Calculated properties

Ag₂BrI [C2/m] was studied in DFT-PBE, where its calculated smallest direct gap equals 0.862 eV.
Within DFT (r2SCAN), LiAsWO6 [Imma] is found to have a calculated smallest direct gap of 3.126 eV.
cubic Co₃O₄ was studied in DFT-PBEsol, where its net magnetic moment μ equals 0.00 μB per atom.
La₂Rh₂Cd intermetallic [P4/mbm] was studied in DFT-PBEsol, where its mean atomic volume equals 22.4 Å3/atom.
Within DFT-PBEsol, Cu₂NiSn intermetallic [Amm2] (ε_biax = -2% in the (001) plane) is found to have a lattice parameter along the a axis of 4.167 angstrom, a lattice parameter b of 5.321 angstrom, a c of 9.437 angstrom, a mass density of 9.665 g/cc, a ⟨dNN⟩ of 2.551 angstrom and a shortest Cu–X distance (X in the first shell) of 2.499 angstrom.
Within PBE+U, Eu5Si2Sb2 [Cmce] is found to have a lattice parameter along the a axis of 16.49 angstrom, a lattice parameter b of 8.432 angstrom and a c of 8.382 angstrom.
the hafnium titanium oxide HfTiO₄ [P2₁/m] (ε_biax = +1.2% in the (010) plane) was studied in DFT-PBE, where its calculated band gap Eg equals 3.21 eV. Experiment gives HfTiO4 (orthorhombic, Pbcn) an optical gap of 3.42 eV (nanostructure, nanocrystalline sputtered film, allowed indirect transition, optical transmission).
3R-MoSSe [R3m] was studied in r²SCAN+rVV10, where its calculated band gap Eg equals 0.94 eV. As measured, MoSSe (P3m1) has a band gap of 1.96 eV (film, 1 layer, 13 K, scanning tunnelling spectroscopy).
A nanosheet of molybdenum rhenium telluride MoReTe₄ was studied in DFT-PBEsol, where its lattice parameter along the a axis equals 3.348 angstrom, its lattice parameter b equals 6.167 angstrom, its ⟨dNN⟩ equals 2.677 angstrom and its thickness t measured between outermost atomic centres equals 4.023 angstrom.
Within r²SCAN+rVV10, WS2 [P63/mmc] is found to have a lowest zone-centre optic mode frequency (negative when imaginary) of 24.86 1/cm.
FeRbPBr [Cc] (+3% axial strain in the [001] direction) was studied in DFT-PBEsol (remark: doubtful), where its largest Rb–ligand distance in the first coordination shell equals 3.875 angstrom and its average transverse strain equals -1.119 %.
Within GFN1-xTB (tight binding), the tungsten cobalt nickel silicide WCo₂Ni₂Si₇ [R3m] (ε_biax = -0.5% in the (0001) plane) (remark: doubtful: it relaxed to a cell whose proportions differ from the given one's by over 8%) is found to have a strain energy Es of 0.392 meV per atom and an average in-plane stress (tensile positive) of -0.920 GPa.
the zirconium titanium oxide ZrTiO₄ [I-4m2] (ε_biax = +1.5% in the (001) plane) was studied in DFT-PBE, where its mean atomic volume equals 13.3 Å3/atom.
the magnesium cadmium oxide Mg₂CdO₃ [Immm] (ε_biax = +3% in the (001) plane) was studied in DFT-PBEsol, where its calculated band gap Eg equals 1.52 eV.
Al₃Ga₃N₄As₂ [Cm] was studied in PET-OMat-S (machine-learned potential), where its lowest zone-centre optic mode frequency (negative when imaginary) equals 47.55 1/cm.
Within rev-vdW-DF2, TiMo2ReTe8 [P-6m2] (at 4 GPa) is found to have a density of electronic states g(E) within roughly 0.4 eV on either side of the Fermi level of 0.467 states/eV per atom.
MoFePAs [P3m1] was studied in MACE-MPA-0 (machine-learned potential), where its formation energy per atom equals -0.34 eV/atom.
Within HSE06@PBE, GeZr3O8 [P-4m2] is found to have a calculated band gap Eg of 2.23 eV.
Within DFT-PBE, CoW₃ intermetallic [Fm-3m] is found to have a calculated band gap Eg of 0.00 eV.
Within MACE-MPA-0 (machine-learned potential), the tungsten titanium oxide WTi₃O₈ [Cmmm] is found to have a mean atomic volume of 11.1 Å3/atom.
Within SevenNet-l3i5 (machine-learned potential), RuFeS4 [P2/m] is found to have a bulk modulus of 149 GPa.
Within PET-MAD-S 1.6 (machine-learned potential), half-Heusler SnNiHf [F-43m] (-1.5% axial strain in the [111] direction) is found to have a mean atomic volume of 18.5 Å3/atom. In the lab, unstrained SnNiHf (F-43m) shows a volume of 18.76 Å³/atom (diffraction).
A sheet of Bi2AsSb3Se4Te5 (+2.4% uniaxial strain along a shortest lattice vector, other dimensions held) was studied in CHGNet 0.3.0 (machine-learned potential), where its strain energy Es equals -0.410 meV per atom and its σ2D (uniaxial, tensile positive) equals 0.144 N/m.
Within DFT-PBEsol, a nanosheet of MoSnSe₂Te₂ is found to have a density of electronic states g(E) within roughly 0.2 eV on either side of the Fermi level of 0.422 states/eV per atom.
Within GW (G0W0@PBE), double perovskite InAgCs₂F₆ [Fm-3m] is found to have a calculated smallest direct gap of 4.725 eV.
Within DFT-PBEsol, beta-tin Si [I41/amd] (remark: without LO-TO splitting) is found to have a highest-frequency Γ mode without LO–TO splitting of 327 1/cm. Experimentally, Si (diamond, Fd-3m) has a highest zone-centre phonon of 520.2 cm⁻¹ (single crystal, 298 K, Raman scattering).
Within HSE06@PBE, Si₃Sn [P-4m2] (ε_biax = +1.6% in the (001) plane) is found to have a calculated smallest direct gap of 0.998 eV.
Within DFT-PBE, Ga₃In₃N₄As₂ [P3m1] (ε_biax = +0.5% in the (10-10) plane) is found to have a c of 18.25 angstrom, a mass density of 5.915 g/cc, a ⟨dNN⟩ of 2.197 angstrom, a shortest As–X distance (X in the first shell) of 2.370 angstrom, a largest As–ligand distance in the first coordination shell of 2.536 angstrom and a lattice strain perpendicular to the (10-10) planes of -0.392 %.
Within PET-OMat-S (machine-learned potential), BaSrIn4Bi4 [P-3m1] (remark: without LO-TO splitting) is found to have a highest-frequency Γ mode without LO–TO splitting of 156 1/cm.
Within DFT-PBE, TaNbC2 [P-6m2] is found to have a density of electronic states g(E) within roughly 0.2 eV on either side of the Fermi level of 0.842 states/eV per atom and an average Fermi velocity of 3.280 10⁵ m/s.
Within DFT-PBE, GeSi11C2 [R3m] (+2.4% biaxial strain in the (0001) plane) is found to have a density of electronic states g(E) within roughly 0.4 eV on either side of the Fermi level of 0.071 states/eV per atom.
Within HSE06@PBE, GeSi7C8 [P3m1] is found to have a calculated band gap Eg of 2.79 eV.